Benchmark for C5H11N (P21/c)

Volume
- calculated, r2SCAN+rVV10: 7.45 Å³/atom
- measured: 8.03 Å³/atom (150 K, diffraction)